Computed values

half-Heusler LiAlSi
functional: DFT (PBEsol)
lattice constant a: 5.898 Å
density: 2.008 g/cm³
mean distance to the nearest neighbour: 2.554 Å
mean distance from Si to its 8 nearest neighbours: 2.554 Å
expt.: a = 5.922 Å (MgAgAs type)

Li<sub>3</sub>YSc<sub>2</sub>S<sub>3</sub>Te<sub>3</sub> [P31m]
functional: HSE06 hybrid DFT
lattice constant a: 7.042 Å
lattice constant c: 6.890 Å
density: 3.809 g/cm³
mean distance to the nearest neighbour: 2.530 Å
shortest distance from S to its first shell of neighbours: 2.382 Å
longest distance from S to its first shell of neighbours: 2.722 Å

Ca2V2O7 [P-1], -1% biaxial strain in the (001) plane
functional: r2SCAN meta-GGA
lattice constant a: 6.595 Å
lattice constant b: 6.874 Å
lattice constant c: 7.034 Å
density: 3.424 g/cm³
mean distance to the nearest neighbour: 1.813 Å
shortest distance from O to its first shell of neighbours: 1.650 Å
expt.: Ca2V2O7 (P-1): a = 6.667, b = 6.92, c = 7.016 Å (X-ray diffraction, on the paper's own axes)

titanium vanadium nitride TiVN [P3m1]
functional: r2SCAN meta-GGA
lattice constant a: 2.911 Å
lattice constant c: 4.608 Å
density: 5.540 g/cm³
mean distance to the nearest neighbour: 2.036 Å

Zn<sub>3</sub>CdSSe<sub>2</sub>Te [P1], +1.6% uniaxial strain parallel to [001]
functional: r2SCAN meta-GGA
lattice constant a: 5.810 Å
lattice constant b: 5.815 Å
lattice constant c: 7.199 Å
density: 5.236 g/cm³
mean distance to the nearest neighbour: 2.449 Å
shortest distance from Zn to its first shell of neighbours: 2.360 Å

HfPd intermetallic [P2<sub>1</sub>/m]
functional: r2SCAN meta-GGA
lattice constant a: 3.301 Å
lattice constant b: 4.347 Å
lattice constant c: 5.409 Å
density: 12.80 g/cm³
mean distance to the nearest neighbour: 2.769 Å
β of the conventional cell: 107.7 °

Tl2PbI4 [C2/m]
functional: HSE06 hybrid DFT
lattice constant a: 15.86 Å
lattice constant b: 4.641 Å
lattice constant c: 10.05 Å
density: 5.915 g/cm³
mean distance to the nearest neighbour: 3.305 Å
β of the conventional cell: 121.5 °

MoPt2-type VPt<sub>2</sub>, (001) biaxial strain, ε = -1%
functional: r2SCAN meta-GGA
lattice constant a: 2.693 Å
lattice constant b: 3.757 Å
lattice constant c: 8.450 Å
density: 17.14 g/cm³
mean distance to the nearest neighbour: 2.675 Å
shortest distance from Pt to its first shell of neighbours: 2.675 Å
expt.: VPt2 (Immm): a = 2.724, b = 8.302 Å (X-ray powder diffraction, on the paper's own axes)

Ti<sub>2</sub>WMoS<sub>2</sub>Se<sub>6</sub> [Pmm2], (010) biaxial strain, ε = +2%
functional: r2SCAN+D3(BJ)
lattice constant a: 3.389 Å
lattice constant b: 12.49 Å
lattice constant c: 5.971 Å
density: 6.002 g/cm³
mean distance to the nearest neighbour: 2.502 Å
shortest distance from W to its first shell of neighbours: 2.536 Å

CsZn2BO3Cl2 [R32]
functional: HSE06 hybrid DFT
lattice constant a: 4.999 Å
lattice constant c: 29.19 Å
density: 3.102 g/cm³
mean distance to the nearest neighbour: 1.935 Å
shortest distance from Cs to its first shell of neighbours: 3.447 Å
longest distance from Cs to its first shell of neighbours: 3.447 Å

CaCd2ZnSe4 [R3m], at 2 GPa
functional: HSE06 hybrid DFT
lattice constant a: 4.257 Å
lattice constant c: 42.59 Å
density: 4.816 g/cm³
mean distance to the nearest neighbour: 2.577 Å
shortest distance from Se to its first shell of neighbours: 2.432 Å
longest distance from Se to its first shell of neighbours: 2.838 Å

TiAl<sub>3</sub> intermetallic [Fmmm]
functional: r2SCAN meta-GGA
lattice constant a: 5.406 Å
lattice constant b: 5.407 Å
lattice constant c: 8.566 Å
density: 3.417 g/cm³
mean distance to the nearest neighbour: 2.703 Å
mean distance from Ti to its 12 nearest neighbours: 2.815 Å
expt.: TiAl3 (D0_22, I4/mmm): density 3.369 g/cm³

SrMgZnAl intermetallic [F-43m], under 1.5 GPa pressure
functional: r2SCAN meta-GGA
lattice constant a: 7.132 Å
density: 3.740 g/cm³
mean distance to the nearest neighbour: 3.088 Å
mean distance from the Sr site to its 8 nearest neighbours: 3.088 Å

magnesium cadmium zinc telluride MgCdZn<sub>4</sub>Te<sub>6</sub> [P3m1]
functional: r2SCAN meta-GGA
lattice constant a: 4.406 Å
lattice constant c: 21.75 Å
density: 5.283 g/cm³
mean distance to the nearest neighbour: 2.673 Å

SbNbO<sub>4</sub> [Cmc2<sub>1</sub>], (001) biaxial strain, ε = -0.8%
functional: HSE06 hybrid DFT
lattice constant a: 3.882 Å
lattice constant b: 14.59 Å
lattice constant c: 5.872 Å
density: 5.567 g/cm³
mean distance to the nearest neighbour: 1.935 Å
shortest distance from Sb to its first shell of neighbours: 1.992 Å
expt.: unstrained SbNbO4 (stibiocolumbite, Pna21): density 5.68 g/cm³ (calculated from unit cell, X-ray)

TaNb<sub>2</sub>Hg<sub>6</sub>In<sub>3</sub> intermetallic [Cmmm]
functional: r2SCAN meta-GGA
remark: doubtful: two programs disagree under PBEsol
lattice constant a: 4.508 Å
lattice constant b: 12.85 Å

rutile SnO2 [P42/mnm], -2% uniaxial strain along [001]
functional: r2SCAN meta-GGA
lattice constant a: 4.800 Å
lattice constant c: 3.144 Å
density: 6.911 g/cm³
mean distance to the nearest neighbour: 2.054 Å
shortest distance from Sn to its first shell of neighbours: 2.054 Å
longest distance from Sn to its first shell of neighbours: 2.071 Å
expt.: unstrained SnO2 (cassiterite, P42/mnm): density 6.99 g/cm³ (pure material); unstrained SnO2 (rutile, P42/mnm): a = 4.738, c = 3.188 Å (299 K, X-ray diffraction)

Sr3Al2As3P [C2], +1.2% uniaxial strain along [100]
functional: HSE06 hybrid DFT
lattice constant a: 13.66 Å
lattice constant b: 10.38 Å
lattice constant c: 6.750 Å
density: 3.974 g/cm³
mean distance to the nearest neighbour: 2.647 Å
shortest distance from As to its first shell of neighbours: 2.467 Å

TiMoSi<sub>3</sub>C<sub>5</sub> [P3m1], (0001) biaxial strain, ε = -1%
functional: r2SCAN meta-GGA
lattice constant a: 3.103 Å
lattice constant c: 13.48 Å
density: 4.258 g/cm³
mean distance to the nearest neighbour: 1.911 Å
shortest distance from C to its first shell of neighbours: 1.875 Å
longest distance from C to its first shell of neighbours: 2.121 Å

sinoite (Si<sub>2</sub>N<sub>2</sub>O), (001) biaxial strain, ε = +1.5%
functional: r2SCAN meta-GGA
lattice constant a: 9.021 Å
lattice constant b: 5.584 Å
lattice constant c: 4.834 Å
density: 2.733 g/cm³
mean distance to the nearest neighbour: 1.671 Å
shortest distance from Si to its first shell of neighbours: 1.635 Å
expt.: Si2N2O (Cmc21): a = 8.871, b = 5.491, c = 4.85 Å (diffraction, on the paper's own axes); unstrained Si2N2O (orthorhombic, Cmc21): density 2.81 g/cm³ (theoretical density)

BaCu<sub>2</sub>Al intermetallic [R-3m], +1.5% uniaxial strain parallel to [0001]
functional: r2SCAN meta-GGA
lattice constant a: 4.294 Å
lattice constant c: 17.46 Å
density: 5.207 g/cm³
mean distance to the nearest neighbour: 2.677 Å
shortest distance from Al to its first shell of neighbours: 2.498 Å
longest distance from Al to its first shell of neighbours: 2.498 Å

TaRhSn intermetallic [F-43m]
functional: r2SCAN meta-GGA
lattice constant a: 6.155 Å
density: 11.47 g/cm³
mean distance to the nearest neighbour: 2.665 Å

In<sub>8</sub>SnPb intermetallic [C2/m], (010) biaxial strain, ε = -1.6%
functional: r2SCAN meta-GGA
lattice constant a: 27.75 Å
lattice constant b: 3.549 Å
lattice constant c: 5.522 Å
density: 7.748 g/cm³
mean distance to the nearest neighbour: 3.244 Å
shortest distance from Sn to its first shell of neighbours: 3.272 Å

CN [Pnnm]
functional: r2SCAN meta-GGA
lattice constant a: 3.938 Å
lattice constant b: 5.295 Å
lattice constant c: 2.366 Å
density: 3.502 g/cm³
mean distance to the nearest neighbour: 1.428 Å
shortest distance from N to its first shell of neighbours: 1.428 Å
expt.: a = 3.935 Å (single crystal, synchrotron single-crystal XRD, on the paper's own axes)